Calculated properties

- KBO2 (space group R-3c): r2SCAN meta-GGA enthalpy of formation -2.47 eV atom⁻¹ [measured: formation enthalpy -994.96 kJ/mol (298 K)]
- orthorhombic CaZrO3 (space group Pnma): PBE0 volume 12.8 Å³ per atom [measured: volume 12.87 Å³/atom (diffraction)]
- CdI2-type titanium dichloride: r2SCANh Ti spin moment 1.51 μ_B
- C16 NiZr₂ (space group I4/mcm, #140): r2SCAN-L magnetic moment per atom 0.00 μ_B/atom
- BiAgP₂Se₆ (space group R3̄, #148), geometry: r2SCAN-rVV10: HSE06 with spin-orbit coupling theoretical smallest valence-to-conduction band separation at the same k-point 1.59 eV [measured: smallest direct gap 1.67 eV (at 20 K, by thermoreflectance, on a thin flake)]
- gamma-copper(I) bromide (space group F4̄3m, #216): vdW-DF3-opt2 enthalpy of formation -0.24 eV atom⁻¹ [measured: formation enthalpy -25 kcal/mol (298 K)]
- MnBr₂ (manganese(II) bromide) (space group P3̄m1, #164): PBE+U Mn spin moment 4.59 μ_B [measured: ordered moment 5 μB (CdI2 type, for Mn)]
- X2-yttrium orthosilicate (space group C2/c, #15): GGA-PBEsol low-frequency dielectric constant 11.6 [measured: static permittivity 11.47 (greatest principal value, infrared generalized ellipsometry)]
- orthorhombic BeSiN2 (space group Pna21): BLYP c33 493 GPa, c44 158 GPa, c66 184 GPa
- NASICON-type RbTi₂P₃O₁₂: r2SCANh theoretical energy band gap 4.13 eV
- Ba2GaSe4 (space group P21/c): vdW-DF-cx cell length a 13.162 angstrom, b-axis lattice constant 6.402 angstrom, c-axis length 20.405 angstrom, β 104.41 degrees [measured: a = 13.239, b = 6.431, c = 20.643 Å (single crystal, single-crystal X-ray diffraction, on the paper's own axes)]
- monoclinic samarium niobate: HSEsol (remark: 4f levels left out) theoretical smallest valence-to-conduction band separation at the same k-point 5.37 eV [measured: band gap 4.95 eV (monoclinic fergusonite, powder, UV-vis diffuse reflectance)]
- IrSi3 (space group P63mc): r2SCAN+D3 volume 15.2 Å³ per atom [measured: volume 13.57 Å³/atom (diffraction)]
- Ga₅Ba₄LiSe₁₂ (space group P4̄2₁c, #114): optB88-vdW volume 28.2 Å³ per atom [measured: volume 27.35 Å³/atom (93 K, diffraction)]
- wurtzite ZnS (space group P63mc): HSE06 hybrid DFT theoretical energy band gap 3.35 eV [measured: band gap 3.91 eV (2H, 2 K, gap at Gamma)]
- hexagonal Mn₅Si₃: r2SCAN meta-GGA volume 12.6 Å³ per atom [measured: volume 12.38 Å³/atom (diffraction)]
- BaB₆ (barium hexaboride) (space group Pm3̄m, #221): revTPSS enthalpy of formation -0.46 eV atom⁻¹ [measured: formation enthalpy -79.6 kcal/mol (298 K)]
- Tl3PS4 (space group Pnma): GGA-PBEsol cell length a 8.733 angstrom, b-axis lattice constant 10.641 angstrom, c-axis length 8.947 angstrom [measured: a = 8.733, b = 10.849, c = 8.959 Å (diffraction, on the paper's own axes)]
- rocksalt barium oxide, structure from r2SCAN relaxation: DD-RSH-CAM with spin-orbit coupling theoretical smallest valence-to-conduction band separation at the same k-point 4.55 eV [measured: smallest direct gap 3.98 eV (NaCl type, single crystal, 2 K, direct gap at X point)]
- γ-silicon nitride: r2SCAN0 cell length a 7.682 angstrom [measured: a = 7.734 Å (γ (cubic spinel), synchrotron radiation)]
- chalcopyrite copper gallium diselenide: GGA-PBEsol c33 96.3 GPa, c44 42.2 GPa, c66 42.9 GPa
- double perovskite barium yttrium tantalate (space group Fm3̄m, #225): r2SCAN meta-GGA cohesive energy 6.80 eV atom⁻¹
- SrGeO₃ (strontium germanate) (space group Pm3̄m, #221): optB88-vdW G (polycrystalline average) 123 GPa, isotropic Young's modulus 296 GPa, isotropic Poisson's ratio 0.206, c11 295 GPa, c12 104 GPa, c13 104 GPa
- L12 Ni₃Fe (space group Pm3̄m, #221): RPBE cell length a 3.579 angstrom [measured: a = 3.545 Å (AuCu3 I type (L1_2))]
- perite BiPbO₂Cl: r2SCAN meta-GGA enthalpy of formation -1.43 eV atom⁻¹
- B2 AuTm: vdW-DF-cx enthalpy of formation -0.92 eV atom⁻¹
- Rb3Sb2Br9 (space group P-3m1): r2SCAN+rVV10 volume 35.5 Å³ per atom [measured: volume 37.89 Å³/atom (diffraction)]
- C15 Fe₂Zr: PBE+D3 magnetic moment per atom 0.99 μ_B/atom [measured: saturation moment per atom 1.07 μB (C15, 4.2 K)]
- pyrite-type nickel disulfide (space group Pa3̄, #205): PBE+U cell length a 5.830 angstrom [measured: a = 5.677 Å (pyrite type, stoichiometric synthetic sample, X-ray powder diffraction)]
- chiral clathrate Ba₆Ge₂₅: revPBE cell length a 14.934 angstrom [measured: a = 14.563 Å (298 K, XRD)]
- cesium silver bismuth chloride double perovskite: revPBE+D3 bulk modulus B 24 GPa
- zincblende copper(I) iodide: GGA-PBE enthalpy of formation -0.14 eV atom⁻¹ [measured: formation enthalpy -68.2 kJ/mol, or -0.353 eV/atom (298 K)]